ordered Cd0.5Zn0.5S [P-4m2, no. 115]
functional: r²SCAN
electronic dielectric permittivity ε_el (r2SCAN meta-GGA): 5.49

ZrFe2Si2 (zirconium iron silicide) [I4/mmm, no. 139], (001) slab, spin polarisation off
functional: r²SCAN
electron work function: 3.29 eV

intermetallic Fe3Pd8(113) [C2/m, no. 12]
functional: RPBE
RPBE-calculated oxygen adsorption energy ΔE_O*: 0.80 eV
RPBE adsorption energy of CO: -1.10 eV
DFT-RPBE adsorption energy of atomic oxygen minus that of CO: 1.896 eV

Cu2MnTe2 (copper manganese telluride) [F-43m, no. 216]
functional: r²SCAN
incompressibility: 64 GPa

Al1 C1 O1 Sc1 [P63mc, no. 186]
functional: DD-r2SCANH
energy by which the lowest direct gap exceeds the band gap with the DD-r2SCANH functional: 1.27 eV

Pt5TlAs (platinum thallium arsenide) [P4/mmm, no. 123]
functional: GGA-PBEsol
computed band gap: 0.00 eV

ordered CdTe0.2S0.8 [I-4m2, no. 119]
functional: HSE
valence-band N_v*K* at the HSE06 level: 1.8
HSE06 hole effective mass along the lightest direction: 0.42 m_0
minimum vertical separation between the two highest valence bands near the VBM (HSE06): 0.35 eV
assured p-type complexity factor at the HSE06 level: 1.7
assured DOS mass m_d* for holes from HSE06: 0.90 m_0

intermetallic ThAg2(11-22) [P6/mmm, no. 191]
functional: r2SCAN+rVV10
electron work function: 3.54 eV

As1 Be2 Ge2 P3 [C2, no. 5], Zn_i defect
functional: the study of a defect in DD-RSH-CAM (with r2SCAN's lattice and size correction)
DD-RSH-CAM donor transition level below the conduction band minimum: 0.46 eV
distance of the deepest charge transition level from the closer band edge, calculated with DD-RSH-CAM: 0.74 eV

Fe5Ir7 [Cmmm]
functional: r²SCAN
modulus of elasticity in shear: 135 GPa
Young's modulus of elasticity: 345 GPa

Ba7CuRu16O48 (barium copper ruthenium oxide) [Cm, no. 8]
functional: r²SCAN
net magnetic moment μ: 0.01 Bohr magnetons per atom

Ge1 In2 Te1 [I-42d, no. 122], V_Ge^{×} defect, Ge-rich conditions
functional: r2SCAN+rVV10
formation energy E_f: 1.74 eV

β-NiS
functional: r²SCAN
V/N: 13.9 Å³/atom
observed: volume 14.02 Å³/atom (diffraction)

BaAl2Ti2O8 (barium aluminum titanium oxide) [C2/c, no. 15]
functional: r²SCAN
V/N: 16.1 Å³/atom

RbNi2F6 (rubidium nickel fluoride) [Fd-3m, no. 227]
functional: r²SCAN
ρ: 4.18 g cm⁻³
decomposition energy ΔE_d (compound minus competing phases): -4 meV per atom
crystal binding energy relative to isolated atoms: 4.08 eV/atom
density of states at the Fermi energy: 0.18 per eV per atom

GaAlTe3 (gallium aluminum telluride) [Cc, no. 9], (010) slab
functional: RPBE
remark: relaxed again to a volume 12% larger than its try's
RPBE-calculated hydrogen adsorption energy ΔE_H*: 0.33 eV

PtMo7Se16 (platinum molybdenum selenide) [P1, no. 1]
functional: HSE
computed band gap: 0.70 eV

pyrochlore Y2Ge2O7 [Fd-3m], Ir on Ge's site
functional: the study of a defect (r2SCAN, against HSE06's band edges)
ΔH_f of the defect at E_F = E_VBM + E_g/2 in its most favorable growth limit: 0.61 eV

chalcopyrite LiInSe2 [I-42d, no. 122]
functional: HSE
computed direct band gap: 2.58 eV
computed band gap in the presence of spin-orbit coupling: 2.46 eV
ρ: 4.41 g cm⁻³
decomposition energy ΔE_d (compound minus competing phases): -83 meV per atom
observed: LiInSe2 (Pna21): band gap 2.8 eV (295 K, optical absorption), band gap 2.83 eV (300 K, UV-vis-NIR transmission); LiInSe2 (orthorhombic, Pna21): density 4.47 g/cm³

intermetallic Pd13Ga5(11-2) [C2/m, no. 12]
functional: RPBE
remark: on (11−2), with the saddle 0.17 eV below the gas
RPBE energy barrier for dissociative chemisorption of O2(g): 0.00 eV

RbSn3As3 (rubidium tin arsenide) [Pnma, no. 62]
functional: r2SCAN+rVV10
elongation of the Wulff polyhedron: 1.108
flatness of the Wulff construction: 1.66
Wulff area fraction of the main facet family: 29 %
average surface energy of the equilibrium crystal shape: 0.51 J/m2
ΔE_f (5 nm particle): -0.201 eV/atom
Wadell sphericity of the Wulff polyhedron: 0.89

γ-MoC [P-6m2], (10-10) surface
functional: r²SCAN
E_ad of O using r²SCAN: -1.29 eV
E_ad of N using r²SCAN: -1.49 eV
r2SCAN adsorption energy of N relative to that of O: -0.201 eV

C1b MnNiSb
functional: r²SCAN
net magnetic moment μ: 1.35 Bohr magnetons per atom
observed: saturation moment per atom 1.3 μB (half-Heusler, approximate value)

6H hexagonal perovskite Ba3SrTa2O9(10-14)
functional: r²SCAN
surface energy γ: 0.84 J/m2